According to GGA-PBE, rock-salt tantalum(IV) carbide has an atomic volume of 11 A^3/atom. In experiments on it, the volume is 11.04 Å³/atom (diffraction).
At the MACE-MPA-0 (machine-learned potential) level, AlW (space group P4/mmm) shows an atomic volume of 15 A^3/atom.
According to PET-OMat-S (machine-learned potential), Fe₈WMoHf₂ (space group P3m1) has an atomic volume of 13 A^3/atom.
At the GGA-PBEsol level, double perovskite FeCrLa₂O₆ (space group R3̄) (-3% uniaxial strain parallel to [11̄00]) shows an atomic volume of 12 A^3/atom.
According to MACE-MPA-0 (machine-learned potential), Co₆WTa (space group P6̄m2) ((112̄0) biaxial strain, ε = -1.2%) has an atomic volume of 12 A^3/atom.
According to rev-vdW-DF2, tungsten(IV) sulfide (WS₂) (space group P3̄m1) (pressurized to 3 GPa) has an atomic volume of 17 A^3/atom. Experimentally, WS2 (R3m) at ambient pressure has a volume of 17.74 Å³/atom (diffraction).
At the GGA-PBEsol level, InAlP2 (space group P-4m2) shows an atomic volume of 23 A^3/atom.
At the PBE+D3(BJ) level, ordered Bi₂S₁.₅Te₁.₅ (space group Cm) ((100) biaxial strain, ε = +0.8%) shows an atomic volume of 29 A^3/atom.
According to AM05, Zn₂MgO₃ (space group Cmc2₁) has an atomic volume of 12 A^3/atom.
According to EAM (force field), metallic silver (Ag) (space group R3̄m) has an atomic volume of 17 A^3/atom. Measurements on Ag (Fm-3m) find a volume of 17.05 Å³/atom (293 K, diffraction).
At the PET-OMat-S (machine-learned potential) level, B1 cadmium(II) telluride shows an atomic volume of 29 A^3/atom. In the lab, CdTe (F-43m) shows a volume of 34.01 Å³/atom (diffraction).
At the PBEsol+D3(BJ)+SOC level, CuAu-I-type GaAs₀.₅Sb₀.₅ shows an atomic volume of 25 A^3/atom.